rhombohedral ordered GaSe₀.₅S₀.₅ (space group R3m), shear strain of +1.12% between the [11̄00] and [0001] directions
functional: PBE+D3(BJ)
remark: doubtful
average ε_∞: 7.263
long-wavelength index of refraction (isotropic average): 2.695
experiment: unstrained GaSe0.5S0.5 (alloy, P63/mmc): electronic permittivity = 6.21 (single-oscillator fit of optical refractive index)

dhcp Mg, relaxed from P63/mmc
functional: GGA-PBE
B_0: 36 GPa
experiment: Mg (hcp, P63/mmc): bulk modulus = 35.6 GPa (298 K, annealed)

Zn2SSe (space group P3m1), +3% biaxial strain in the (0001) plane
functional: GGA-PBEsol
strain energy E_s: 15.02 meV per atom
average in-plane normal stress (+ tensile, − compressive): 3.863 GPa

orthorhombic tridymite (SiO₂) (space group C222₁), under uniaxial strain of +1.2% in the [100] direction
functional: HSE06@PBE
theoretical bandgap: 7.30 eV
experiment: unstrained SiO2 (quartz, P3121): band gap = 9.0 eV (approximate)

trigonal TiWN (space group P3m1), under uniaxial strain of -1.5% in the [0001] direction
functional: GGA-PBE
V/N: 12.2 Å³ per atom

cubic SrTiO₃, under uniaxial strain of +2.4% in the [110] direction
functional: GGA-PBEsol
ρ_calc: 5.087 g/cm^3
mean nearest-neighbour distance: 2.109 Å
distance from strontium to the closest atom in its first coordination shell: 2.739 Å
maximum distance from Sr to its first-shell neighbors: 2.821 Å
mean ε_trans: -0.546 %
experiment: unstrained SrTiO3 (perovskite, cubic, Pm-3m): density = 5.116 g/cm³ (298 K, X-ray)

trigonal W₂MoCrN₄ (space group P3m1), under biaxial strain of +2% in the (101̄0) plane
functional: DFT-LDA
remark: doubtful
average DOS within approximately ±0.2 eV of the Fermi level: 0.501 states/eV per atom

orthorhombic SnFeGe (space group Ima2), FM ordering
functional: DFT-LDA
average DOS within approximately ±0.4 eV of the Fermi level: 0.573 states/eV per atom
spin polarization near the Fermi level: -28.62 %
max. atomic spin moment m_s: 1.541 Bohr magnetons